DFT results

According to rigid-ion Morse (force field), Ba3TiO5 (space group I4/mcm) (-1% biaxial strain in the (110) plane) has an energy relative to the unstrained cell of 1.312 meV/atom and a mean in-plane stress, positive in tension of -1.193 GPa. According to DFT-LDA, the hafnium niobium nitride HfNb5N6 (space group R32, #155) has a calculated band gap of 0.00 eV. At the GGA-PBEsol level, a 2D sheet of InBCO shows a calculated band gap of 0.74 eV. According to GGA-PBEsol, theta-Al2Cu (space group I4/mcm) (at 3 GPa) has a volume of 14.1 Å³ per atom. Measurements on Al2Cu (I4/mcm) at ambient pressure find a volume of 14.96 Å³/atom (diffraction). At the PW91 level, B2 GdAg shows a magnetic moment of 3.58 μB per atom. At the PET-MAD-S 1.6+D3(BJ) (machine-learned potential) level, ferroelectric LiTaO3 (space group R3c) (-0.75% uniaxial strain along [11-20]) (remark: without LO-TO splitting) shows a highest zone-center phonon of 914 cm⁻¹. According to rev-vdW-DF2, GeBiSb3Te7 (space group P3m1) (-3% biaxial strain in the (11-20) plane) has a volume of 30.7 Å³ per atom. According to GGA-PBEsol, nantokite (CuCl) (under biaxial strain of +0.75% in the (110) plane) has a calculated smallest direct gap of 0.954 eV. Experiment gives unstrained CuCl (F-43m) a band gap of 3.3 eV. According to WC, C49 ZrSi2 (remark: doubtful: it includes the strain energy of another functional's geometry) has a formation energy of -0.73 eV per atom. In the lab, ZrSi2 (Cmcm) shows a formation enthalpy of -159.5 kJ/mol, or -0.551 eV/atom (orthorhombic). At the r2SCAN+D4 level, Cd4Se3S (space group P-43m) shows a lowest optical phonon at the zone centre (negative if imaginary) of 43.65 cm⁻¹. At the GGA-PBEsol level, CaMgAsI (space group Pmm2, #25) shows a calculated band gap of 1.02 eV. At the DFT-LDA level, rock-salt InN (space group Fm-3m, #225) (uniaxial strain ∥ [001]: +1.5%, transverse dimensions constant) shows an energy relative to the unstrained cell of 2.339 meV/atom and a uniaxial stress, positive in tension of 4.239 GPa. According to GGA-PBE, ordered Ta0.5Nb0.5Ru (space group P4/mmm, #123) ((100) in-plane biaxial strain of +3%, no out-of-plane cell relaxation) (remark: doubtful) has a mean Fermi velocity of 3.785 10⁵ m/s. According to MACE-MPA-0 (machine-learned potential), the strontium tin titanium oxide Sr3SnTi2O9 (space group Cmmm, #65) (under biaxial strain of +1.6% in the (001) plane) has an energy relative to the unstrained cell of 6.431 meV/atom and a mean in-plane stress, positive in tension of 4.859 GPa. According to PET-OMat-S (machine-learned potential), intermetallic LiY3Pd2Cd2 (space group R-3m, #166) has a bulk modulus of 50 GPa. At the PBE+U level, EuIn2Ir4Ge4 (space group I-42m) shows a lattice constant a of 7.010 Å and a lattice constant c of 8.813 Å. Measurements on it find a = 6.902, c = 8.715 Å. At the SevenNet-l3i5 (machine-learned potential) level, the sodium lithium sulfide Na2LiS3 (space group Amm2, #38) (remark: without LO-TO splitting) shows a highest zone-center phonon of 422 cm⁻¹. At the MACE-MPA-0 (machine-learned potential) level, the tantalum oxide TaO (space group Pm-3m, #221) shows a longitudinal speed of sound in a polycrystal of 5.263 km/s, a transverse speed of sound in a polycrystal of 2.706 km/s and an elastic Debye temperature of 385.8 K. According to PET-OMat-S (machine-learned potential), the yttrium scandium nitride YSc4N5 (space group R-3m, #166) (remark: without LO-TO splitting) has a highest zone-center phonon of 617 cm⁻¹. According to DFT-LDA, Ti4S2Se3Te3 (space group P3m1, #156) has a volume of 22.1 Å³ per atom. According to MACE-MPA-0 (machine-learned potential), SiO2 (space group C2221) (-1.5% biaxial strain in the (100) plane) has a volume of 15.3 Å³ per atom. As measured, unstrained SiO2 (C2221) has a volume of 15.08 Å³/atom (diffraction). At the PET-OMAD-S (machine-learned potential) level, HfZr2WC4 (space group Cm) shows a shear modulus (Hill average) of 163.8 GPa and a Young's modulus (Hill average) of 403.5 GPa. According to EAM (force field), intermetallic Pt2NiAg2Cu7 (space group Pmmm, #47) (P = 16 GPa) has a volume of 11.7 Å³ per atom. According to HSEsol, Ru2GeSi (space group P21) (+1.5% uniaxial strain along [100]) (remark: doubtful: the step to a band edge, which was taken from another method's bands, may not hold here) has a calculated band gap of 0.49 eV. Experimentally, unstrained RuSi0.5Ge0.5 (alloy, P213) has a band gap of 0.2 eV (electrical transport). At the GGA-PBE level, the sodium platinum hydride Na2PtH4 (space group I4/mmm, #139) ((100) in-plane biaxial strain of +3%, no out-of-plane cell relaxation) shows an electron effective mass of 0.52 electron masses. According to TPSS, intermetallic PtAg (space group P-6m2, #187) has a density of states within about 0.2 eV of the Fermi level of 0.385 states/eV per atom and a mean Fermi velocity of 8.836 10⁵ m/s. At the GFN1-xTB (tight binding) level, GeSi6C (space group Pm, #6) (under biaxial strain of +1% in the (010) plane) shows a density of states within about 0.2 eV of the Fermi level of 0.144 states/eV per atom, an energy relative to the unstrained cell of 2.237 meV/atom and a mean in-plane stress, positive in tension of 1.861 GPa. According to GGA-PBEsol, ordered HgS0.5Se0.5 (space group Pmn21, #31) has an energy relative to the Cm order of -1.095 meV/atom. According to GGA-PBE, Al8C3Si3 (space group Cm) has a lattice constant a of 18.90 Å, a lattice constant b of 3.156 Å, a lattice constant c of 7.516 Å, a density of 2.502 g/cm³, a mean distance to the nearest neighbour of 2.153 Å and a β of the conventional cell of 95.81 °. According to MACE-MPA-0 (machine-learned potential), a 2D sheet of vanadium sulfide VS2 (remark: without LO-TO splitting) has a highest zone-center phonon of 368 cm⁻¹. At the PET-OMAD-S (machine-learned potential) level, intermetallic TiTa (space group Cmmm, #65) shows an energy relative to the P-6m2 structure of -65.54 meV/atom. At the GGA-PBEsol level, the strontium lead titanium oxide SrPbTi2O6 (space group I-42m, #121) (under biaxial strain of +1.5% in the (001) plane) shows a strain normal to the (001) plane of -1.107 %.